crystal & space group & theory & remark & result & experiment \\
\hline
GaZnPS & R3m, rhombohedral & r2SCANh & - & computed E$_{g}$ (direct) 2.63 eV; bandgap calculated with spin–orbit coupling (SOC) 2.59 eV; theoretical density 4.12 g/cc; formation energy ΔE$_{cp}$ relative to the most competing phases 23 meV atom⁻¹ & - \\
PtSi$_{2}$ & Pnnm, orthorhombic & r2SCAN, from the optical spectrum & - & free-carrier plasma frequency ω$_{p}$ 4.05 eV & - \\
SnMg$_{2}$Se$_{4}$ & Pnma, orthorhombic & r2SCAN+rVV10 & - & κ$_{L}$ along a at 300 K (BTE, r2SCAN) 1.46 W/m·K; κ$_{ph}$(300 K) parallel to b from the Peierls–Boltzmann equation at the r²SCAN level 2.27 W/m·K; c-axis lattice thermal conductivity at 300 K from the Boltzmann transport equation with r2SCAN 2.78 W/m·K; Λ$_{50}$ at 300 K (phonon BTE, r2SCAN) 37.3 nm; directionally averaged lattice thermal conductivity κ$_{l}$ at 300 K for a monoisotopic composition (Peierls–Boltzmann equation, r2SCAN) 2.20 W/m·K; r2SCAN BTE 4ph share of heat-carrying phonon scattering at T = 300 K 6.3 % & - \\
Fe$_{2}$O$_{9}$S$_{2}$ & Cmce, orthorhombic & r2SCAN+U & - & formation energy from the elements -1.58 eV per atom & - \\
SnTi$_{2}$O$_{6}$ & P$\bar{3}$1m, trigonal & r2SCANh & - & computed band gap E$_{g}$ 3.29 eV & - \\
NiGd$_{2}$BaO$_{5}$ & Immm, orthorhombic & r2SCAN+U & without scattering by spins & κ$_{L}$ along a at 300 K (BTE, r2SCAN+U) 3.73 W/m·K; κ$_{lat}$,b (300 K, BTE, r²SCAN+U) 2.86 W/m·K; r²SCAN+U Boltzmann transport lattice thermal conductivity κ$_{lat}$ along [001] at 300 K 2.29 W/m·K; maximum directional κ$_{L}$ at 300 K from the r2SCAN+U phonon Boltzmann transport equation 3.73 W/m·K; average lattice thermal conductivity of the isotopically pure crystal at 300 K (BTE, r2SCAN+U) 2.97 W/m·K & - \\
Ruddlesden–Popper Ti$_{2}$Sr$_{3}$O$_{7}$ (001) & I4/mmm, tetragonal & r2SCAN+rVV10 & - & surface energy 0.89 J/m^2 & - \\
Mo$_{2}$Bi$_{3}$SbO$_{12}$ & P1, triclinic & AMSET without the carriers' screening of phonons (r2SCAN's bands fitted to HSE06's, with spin-orbit coupling) & - & μ$_{n}$ at 900 K from AMSET 1 cm²/Vs; maximum n-type power factor at 900 K (AMSET) 1.6 μW/(cm K²); Seebeck coefficient calculated with AMSET at 900 K and an electron concentration of 10¹⁹ cm⁻³ -508 μV/K; peak dimensionless figure of merit for electron carriers at 900 K with an assumed phonon thermal conductivity κ$_{ph}$ 0.13; electron mobility μ$_{e}$ at 900 K along the second-highest-mobility axis (AMSET) 1 cm²/Vs; intrinsic electron–polar-phonon scattering rate at 900 K 1181.6 per ps & - \\
CdNaCl$_{3}$ & Pnma, orthorhombic & r2SCAN+rVV10 & - & formation energy from the elements -1.65 eV per atom & - \\
Ca6VO8 & Fm-3m & r2SCAN+U with the gap of HSE06, with independent particles & - & extinction coefficient κ of the film at a wavelength of 193 nm 0.27; refractive index n of the film at 193 nm 2.21 & - \\
fluorite-type RaF$_{2}$ & - & DFT-r2SCAN & - & magnetic moment 0.00 μB per atom & - \\
zircon-type ZrSiO$_{4}$ & - & DFT-HSE06 & - & computed E$_{g}$ (direct) 6.73 eV; bandgap calculated with spin–orbit coupling (SOC) 6.45 eV & band gap 7.1 eV (estimate from synchrotron-excited luminescence spectra) \\
SbNS2F6 & C2/m & DFT-HSE06 & - & computed band gap E$_{g}$ 3.43 eV & - \\
Cu$_{2}$BaGeSe$_{4}$ & P3$_{1}$21, trigonal & DD-RSH-CAM with spin-orbit coupling & - & computed excess of the smallest direct bandgap over the fundamental bandgap at the DD-RSH-CAM level 0.14 eV & - \\
FeLa$_{2}$LiO$_{6}$ & R$\bar{3}$, rhombohedral & DFT-r2SCAN & without LO-TO splitting & highest phonon wavenumber at q = 0 (without LO–TO splitting) 699 cm-1 & - \\
Al$_{2}$TaHf$_{3}$C$_{2}$ & P3m1, trigonal & linear response in r2SCAN & - & electron-phonon coupling constant λ 0.34 & - \\